First-principles data

r2SCAN predicts that CdIn4P4S in R3m has a hole effective mass (harmonic mean over directions) of 0.209 m₀. PBEsol gives Ba₂PbTiO₆ in Fm3̄m (+3% biaxial strain in the (001) plane) (remark: without LO-TO splitting) a highest Γ-point phonon frequency of 700 cm-1. PET-OMat-S (machine-learned potential) gives TiMnIrCu in P4₂/mmc (remark: without LO-TO splitting) a highest Γ-point phonon frequency of 280 cm-1. HSE06 predicts that digadolinium carbide (Gd₂C) in R3̄m (-3% uniaxial strain along [0001]) has a V/N of 23.4 A^3/atom. LDA predicts that CsUAuTe₃ in Cmcm (+1.2% biaxial strain in the (010) plane) has an electronic DOS in a window of about ±0.4 eV centered on the Fermi energy of 1.172 states/eV per atom, a spin polarization around the Fermi energy of 98.67 %, a maximum spin magnetic moment on a single atom of 2.004 μB, a strain energy of 1.973 meV/atom and an average of the two in-plane principal stresses (tension taken as positive) of 0.702 GPa. r2SCAN gives AgTeS₂ in Pmn2₁ (at 3 GPa) an electronic DOS in a window of about ±0.2 eV centered on the Fermi energy of 0.212 states/eV per atom. r2SCAN gives thallous selenide (Tl₂Se) in P3̄m1 an electronic DOS in a window of about ±0.2 eV centered on the Fermi energy of 0.036 states/eV per atom, a Voigt–Reuss–Hill shear modulus of 8.47 GPa, a Hill-averaged Young's modulus of 21.88 GPa, a C11 of 37.49 GPa, a C12 of 12.52 GPa and a C13 of 14.70 GPa. PBEsol predicts that Hf7W6O30 in P3 has a calculated band gap Eg of 0.00 eV. SevenNet-0 (machine-learned potential) predicts that Pb4S2SeTe in R-3m (R-3m order with 20% unlike pairs) has a compression modulus of 43 GPa. BEEF-vdW predicts that Co7Au in Fm-3m (on the lattice of Co7Cu) has a net magnetization of 1.42 μ_B/atom. HSE06 gives BaZrPbO₅ in C2/c a lowest photon energy hν with α ≥ 10 μm⁻¹ of 3.551 eV, a reflectivity at 589 nm of 13.21 %, a 589 nm refractive index of 2.142, an optical constant k at λ = 589 nm of 0.000, a 193 nm refractive index of 2.408 and an optical constant k at λ = 193 nm of 0.350. r2SCAN predicts that Al₃B₅Sb₅As₃ in P3m1 has a V/N of 20.2 A^3/atom. r2SCAN predicts that VSiC₂ in P3m1 (+1% uniaxial strain along [11-20], other dimensions held) has an average distance from each atom to its closest neighbor of 1.905 Å, a shortest center-to-vertex distance in the V coordination polyhedron of 1.910 Å and a first-shell V bond distance (max.) of 2.042 Å. r2SCAN gives Ag₉Li in Pmmm a V/N of 17.1 A^3/atom. CHGNet 0.3.0 (machine-learned potential) predicts that Li₂CdSiS₂Se₂ in Cc has a V/N of 23.1 A^3/atom. rVV10 gives C14H14N4O6 in P-1 (remark: without LO-TO splitting) a highest Γ-point phonon frequency of 3319 cm-1. HSE06 gives stannite Cu₂HgSnS₄ (-4.5% uniaxial strain along [100], other dimensions held) a calculated smallest valence-to-conduction band gap at the same k-point of 0.863 eV. As measured, unstrained Cu2HgSnS4 (I-42m) has a band gap of 0.83 eV (powder, UV/Vis/NIR diffuse reflectance). TM gives Ti₄Ga₂Sn₅Ge in Cm (remark: doubtful: it includes the strain energy of another functional's geometry) an E_f of -0.42 eV/atom. r2SCAN predicts that Y5Mo2O12 in C2/m has a maximum spin magnetic moment on a single atom of 0.334 μB. GLLB-SC predicts that Ta₂MoO₈ in Cmm2 (remark: doubtful) has an electron band mass of 2.48 m₀. HSE12s predicts that La₂NiSn in Pnma has an electronic DOS in a window of about ±0.4 eV centered on the Fermi energy of 0.568 states/eV per atom. HSE06+BSE gives scheelite-type CaMoO4 in I41/a (at 8 GPa) a lowest direct exciton binding energy of 1.227 eV, an optical gap (lowest bright exciton) of 4.035 eV and a 589 nm refractive index with excitonic contributions included of 2.133. Experiment gives CaMoO4 (powellite, tetragonal, I41/a) at ambient pressure a refractive index of 1.974 (at 589 nm). r²SCAN+D3(BJ) predicts that C₈H₁₂O₄ in P1̄ (at 6 GPa) has a V/N of 6.6 A^3/atom. As measured, C8H12O4 (P-1) at ambient pressure has a volume of 8.54 Å³/atom (298 K, diffraction). MS1 predicts that ZrPo in P6₃/mmc has a V/N of 25.4 A^3/atom. Measurements on it find a volume of 24.30 Å³/atom (diffraction).